According to DFT-r2SCAN, In₁₂O₂₈PdV₃ in P1, no. 1 has a maximum local magnetic moment of 0.40 μ_B, a magnetization of 0.00 T and an E(lowest non-FM order) − E(FM) of -1 meV per magnetic atom. At the DFT-r2SCAN level, Co₂Ga₈Mn in P4/mmm, no. 123 (remark: with most of the surface rearranged) shows a Wulff-shape surface energy Σγ_hkl A_hkl/ΣA_hkl of 0.77 J/m² and a crystal elongation from the Wulff construction of 1. At the r2SCAN+rVV10 level, RbBiCl4 in Cmc21 shows a net magnetization of 0.00 Bohr magnetons per atom. At the DFT-r2SCAN level, BiRbS₄Si in P2₁/c, no. 14 shows a V/N of 27.3 Å3/atom. As measured, it has a volume of 26.63 Å³/atom (153 K, diffraction). According to DFT-r2SCAN, the (010) surface of La2Mo2O9 in P1 has a surface energy γ of 0.48 J/m². At the r2SCAN+U level, MgNiO2 in P4/mmm shows a bulk elastic modulus of 189 GPa. According to r2SCAN+rVV10, an Al₇Pd₄Y₃(2 0 1̄) slab in C2/m, no. 12 has a surface energy γ of 1.61 J/m². At the r2SCAN+U level, CoO₆Sr₂W in C2/m, no. 12 shows a maximum local magnetic moment of 2.62 μ_B, a magnetization of 0.00 T and an E(lowest non-FM order) − E(FM) of -9 meV per magnetic atom. When CoO6Sr2W (P21/c) is measured, the ordered moment is 2.35 μB (powder, for Co, 4 K, neutron diffraction). At the DFT-r2SCAN level, Hg₃Pd₁₃ in I4/mmm, no. 139 shows a D_calc of 13.03 g cm⁻³, an E_hull (compound itself excluded from the hull) of 4 meV atom⁻¹, an energy of cohesion of 3.54 eV per atom and a total DOS at the Fermi energy of 0.98 per eV per atom. At the DFT-PBEsol level, Y2TiN3 in Immm shows a V/N of 12.4 Å3/atom. According to DFT-r2SCAN, a B₆Ni₂₁V₂(3 1 1) slab in Fm3̄m, no. 225 (spin polarisation off) has an E_vac − E_F of 4.92 eV. At the DFT-r2SCAN level, Ca₁₃Nb₃O₃₆Si₈ in P1, no. 1 shows a D_calc of 3.41 g cm⁻³, an E_hull (compound itself excluded from the hull) of 12 meV atom⁻¹ and an energy of cohesion of 6.35 eV per atom. At the DD-r2SCANH with spin-orbit coupling level, AcSe₃Si in P2₁/c, no. 14 shows a bandgap difference (lowest direct − fundamental, DD-r2SCANH) of 0.20 eV. At the DFT-HSE06 level, dreyerite (BiO₄V) (remark: without LO-TO splitting) shows a maximum zone-center phonon frequency (no LO-TO splitting) of 904 cm⁻¹. Experimentally, it has a highest zone-centre phonon of 858 cm⁻¹ (Raman). According to r2SCAN, against HSE06's band edges, Pb_Te in BeTe in F4̄3m, no. 216 has a donor ionisation energy (E_C − E_D) of 2.00 eV, an acceptor level above the VBM of 1.52 eV and a depth of the defect's deepest level from the nearer band edge of 1.18 eV. At the r2SCAN+rVV10 level, As₃Ca₄ in Pbam, no. 55 shows a D_calc of 3.58 g cm⁻³, an E_hull (compound itself excluded from the hull) of -11 meV atom⁻¹ and an energy of cohesion of 3.96 eV per atom. According to r2SCAN+rVV10, SbSnTe₃ in P2₁/m, no. 11 has a shear modulus of elasticity of 11 GPa and an elastic modulus of 30 GPa. According to r2SCAN+rVV10, AsBePSn in Cc, no. 9 has a heat of formation of -0.27 eV per atom. According to r2SCAN+rVV10, RbH2I3O9 in P1 has a V/N of 14.4 Å3/atom. In experiments on it, the volume is 15.07 Å³/atom (293 K, diffraction). According to DFT-r2SCAN, O₃₂TcZr₁₅ in P1, no. 1 (remark: the magnetic order is undecided) has a maximum local magnetic moment of 1.67 μ_B, a magnetization of 0.06 T and an E(lowest non-FM order) − E(FM) of 0.0 meV per magnetic atom. At the r2SCAN+rVV10 level, Bi₂MgSn in I4̄2d, no. 122 shows a D_calc of 6.27 g cm⁻³, an E_hull (compound itself excluded from the hull) of 99 meV atom⁻¹, an energy of cohesion of 2.62 eV per atom and a total DOS at the Fermi energy of 0.00 per eV per atom. According to DFT-r2SCAN, Al₇NiO₃₂Ru₈ in P1̄, no. 2 has a V/N of 9.8 Å3/atom. According to DFT-r2SCAN, AlFeNb in Cmcm, no. 63 has a transport spin polarisation P_t (negative for minority spin) of 0.00 %, a minimum plasma frequency over all directions of 1.80 eV, a maximum directional plasma frequency ω_p,max of 2.31 eV, a ρλ product of 20.7 10⁻¹⁶ Ω m², a ρλ along the best axis of 18.2 10⁻¹⁶ Ω m² and a highest ρλ among the transport axes of 26.2 10⁻¹⁶ Ω m². According to the study of adsorption in HSE06 (starting from r2SCAN's structures), a Ca₂CuP₃Zn₂(112̄0) slab in P6₃/mmc, no. 194 (slab: large) has a CO adsorption energy (HSE06) of -0.76 eV. At the DFT-r2SCAN level, HfTi2Mn in Immm shows a lowest formation energy of an A_B + B_A antisite defect pair of 0.27 eV. At the r2SCAN+rVV10 level, Nd₄Te₃Zn in Cmmm, no. 65 shows a shear modulus of elasticity of 31 GPa and an elastic modulus of 78 GPa. According to r2SCAN+rVV10, a γ-AlTi(1 1 0) slab in P4/mmm, no. 123 has a surface energy γ of 1.88 J/m². At the DFT-r2SCAN level, an Al₂BDyFe₂(1 0 0) slab in P4/mmm, no. 123 (remark: on the DyFeB side of (100), next to Dy and Fe) shows a r2SCAN dissociative adsorption energy of CH₄ (adjacent fragments) of -0.60 eV. At the HSEsol level, La15Mo8SbO48 in Cm shows a computed energy band gap of 3.86 eV. At the r2SCAN+rVV10 level, an InKSe₂(1 1 0) slab in I4/mcm, no. 140 (remark: about 2.3 eV more on a face of like energy) shows an E_vac − E_CBM (semilocal DFT) of 1.52 eV and an E_vac − E_VBM (semilocal DFT) of 3.76 eV. At the DFT-r2SCAN level, O₇Pa₂Pr₂ in Fd3̄m, no. 227 (remark: 4f moments left out) shows a net magnetization of 0.00 Bohr magnetons per atom. At the DFT-r2SCAN level, LaRhSn in P6̄2m, no. 189 shows a net magnetization of 0.00 Bohr magnetons per atom.